Calculated properties

SevenNet-l3i5 (machine-learned potential) gives wurtzite AlSb (+1% (11-20) biaxial strain) a volume of 30.6 Å^3/atom. Measurements on unstrained AlSb (F-43m) find a volume of 28.86 Å³/atom (diffraction).
PET-MAD-S 1.6 (machine-learned potential) predicts that AlGaN2 (space group P3m1) (-1% biaxial strain in the (11-20) plane) has a lowest zone-centre optic mode frequency (negative when imaginary) of 190.1 cm⁻¹.
GFN1-xTB (tight binding) gives C5Si4Sn (space group P3m1, no. 156) (+1.5% (0001) biaxial strain) a volume of 11.9 Å^3/atom.
Tersoff (force field) predicts that ZB AsGa (-0.8% (001) biaxial strain) (remark: without LO-TO splitting) has a highest-frequency Γ mode without LO–TO splitting of 356 cm⁻¹. In the lab, unstrained AsGa (F-43m) shows a highest zone-centre phonon of 269.1 cm⁻¹ (polycrystal, 295 K, micro-Raman).
RPBE predicts that strontium copper cobalt nitride (Sr4CuCoN4) (space group C2/m, no. 12) has a volume of 19.2 Å^3/atom.
DFT (PBEsol) predicts that the Co-Rh-Ni-Al compound CoRhNiAl3 (space group P4mm, no. 99) (at the lattice parameters of IrRhNiAl3) has a DOS within ~0.2 eV of EF of 0.444 states/eV per atom, a spin polarization ratio near the Fermi energy of 12.01 %, a largest atomic spin magnetic moment of 0.508 Bohr magnetons, a free-carrier plasma energy averaged over all directions of 4.589 eV, an intraband plasma frequency ωp (E ∥ ab) of 4.720 eV and a directionally averaged resistivity–mean free path product of 12.85 10⁻¹⁶ Ω m².
MACE-MPA-0 (machine-learned potential) predicts that rhodplumsite (Pb2Rh3S2) has a volume of 19.4 Å^3/atom.
PET-OMat-S (machine-learned potential) gives NSiTaZr (space group R3m, no. 160) (remark: doubtful: it relaxed to a cell whose proportions differ from the given one's by over 8%) a volume of 14.7 Å^3/atom.
DFT (r2SCAN) gives vanadium niobium carbide (VNbC2) (space group R-3m, no. 166) a volume of 10.1 Å^3/atom.
DFT (r2SCAN) predicts that ZrRu3Si2Ge2 (space group Pm) has a D_calc of 7.795 g cm⁻³, a mean distance to the closest neighbouring atom of 2.463 Å, an a-axis lattice constant of 5.636 Å, a lattice parameter b of 3.887 Å, a c-axis lattice parameter of 5.796 Å and an interaxial angle β in the conventional cell of 91.30 deg.
GW (G0W0 from PBE) predicts that hafnium titanium zirconium oxide (HfTiZr2O8) (space group I-42m, no. 121) (+2.25% (001) biaxial strain, out-of-plane dimension fixed) has a computed Eg^dir of 5.200 eV.
PBE+D3(BJ) gives zirconium platinum sulfide (ZrPtS4) (space group C2/m, no. 12) (-1.5% (100) biaxial strain) an energy relative to the unstrained structure of 4.159 meV/atom and a mean in-plane stress (negative in compression) of -2.181 GPa.
PET-OMat-S (machine-learned potential) predicts that α-CsCl (space group Pm-3m) (+1% biaxial strain in the (001) plane) has an energy relative to the unstrained structure of 0.828 meV/atom and a mean in-plane stress (negative in compression) of 0.350 GPa.
GLLB-SC gives high quartz (O2Si) (uniaxial strain ∥ [1-100]: -4.5%) a computed Eg^dir of 9.686 eV. In experiments on unstrained O2Si (P42/mnm), the optical gap is 8.75 eV (single crystal, 290 K, optical absorption threshold).
DFT (PBE) predicts that GeO6SiSn (space group P2, no. 3) has an electron effective mass of 0.48 m_e.
WC predicts that yttrium aluminum nitride (Y3AlN4) (space group Cmmm, no. 65) (Immm ordering, 42% unlike pairs) (remark: doubtful: it includes the strain energy of another functional's geometry) has a ΔHf of -1.77 eV/atom.
DFT (LDA) predicts that a sheet of BN has an ionisation energy of 6.09 eV.
MACE-MPA-0 (machine-learned potential) predicts that AgCuAl4 (space group P4/mmm) has a lowest zone-centre optic mode frequency (negative when imaginary) of 74.21 cm⁻¹.
DFT (r2SCAN) predicts that Ga2InN7Sc2Y2 (space group Imm2, no. 44) has an a-axis lattice constant of 3.208 Å, a lattice parameter b of 4.692 Å, a c-axis lattice parameter of 22.32 Å, a D_calc of 6.127 g cm⁻³ and a mean distance to the closest neighbouring atom of 2.206 Å.
PBE+rVV10L predicts that MoAl2B2 (space group Imm2) has a computed electronic band gap of 0.00 eV.
SevenNet-0 (machine-learned potential) gives the Hf-Zr-W-Re compound HfZrW2Re2 (space group Imm2, no. 44) a lowest zone-centre optic mode frequency (negative when imaginary) of 21.47 cm⁻¹.
DFT (PBEsol) gives β-Si3N4 (space group P63/m) (-0.8% biaxial strain in the (10-10) plane) (remark: without LO-TO splitting) a highest-frequency Γ mode without LO–TO splitting of 1054 cm⁻¹. Measurements on unstrained Si3N4 (P63/m) find a highest zone-centre phonon of 1047 cm⁻¹ (Raman).
SCAN predicts that palladium germanide (Pd3Ge) (space group Fm-3m, no. 225) (at 15 gigapascals) has a DOS within ~0.2 eV of EF of 0.414 states/eV per atom and an avg. Fermi velocity vF of 8.081 10⁵ m/s.
DFT (r2SCAN) predicts that In2NbO8Sb (space group Cm, no. 8) has an electron effective mass of 0.38 m_e.
DFT (r2SCAN) gives the Ca-La-Cd-Pb compound Ca3La3CdPb (space group R-3m, no. 166) a volume of 33.0 Å^3/atom.
PBE+D3(BJ) gives NbSnS3Se (space group P3m1) a D_calc of 5.107 g cm⁻³, a mean distance to the closest neighbouring atom of 2.543 Å, an a-axis lattice constant of 3.533 Å, a c-axis lattice parameter of 11.63 Å and a mean Nb-site bond distance (CN = 6) of 2.560 Å.
DFT (PBE) gives palladium nickel silicide (PdNiSi) (space group P-62m, no. 189) (-1% (11-20) biaxial strain) a DOS within ~0.2 eV of EF of 0.238 states/eV per atom, an energy relative to the unstrained structure of 2.041 meV/atom and a mean in-plane stress (negative in compression) of -2.554 GPa.
MACE-MPA-0 (machine-learned potential) predicts that cadmium magnesium telluride (Cd4MgTe5) (space group Imm2, no. 44) has a K0 of 33 GPa.
rev-vdW-DF2 predicts that TaMoSe4 (space group P2/m) (at 1.5 GPa) has an a-axis lattice constant of 5.834 Å, a lattice parameter b of 3.379 Å, a c-axis lattice parameter of 6.199 Å, a D_calc of 8.056 g cm⁻³, a mean distance to the closest neighbouring atom of 2.567 Å and a shortest Se nearest-neighbour distance of 2.557 Å.
PBE+D3(BJ) gives titanium molybdenum niobium sulfide (TiMo2NbS8) (space group P3m1, no. 156) (uniaxial strain ∥ [1-100]: -2%) a DOS within ~0.4 eV of EF of 0.292 states/eV per atom, an energy relative to the unstrained structure of 4.245 meV/atom and a uniaxial stress σ (positive in tension) of -3.638 GPa.
DFT (LDA) predicts that hexagonal Cl3CsMg (-3% (0001) biaxial strain) has a lowest zone-centre optic mode frequency (negative when imaginary) of 48.83 cm⁻¹.
PBE+U predicts that manganese nickel oxide (Mn5Ni3O12) (space group Im-3, no. 204) has a net magnetization of 0.05 μ_B/atom.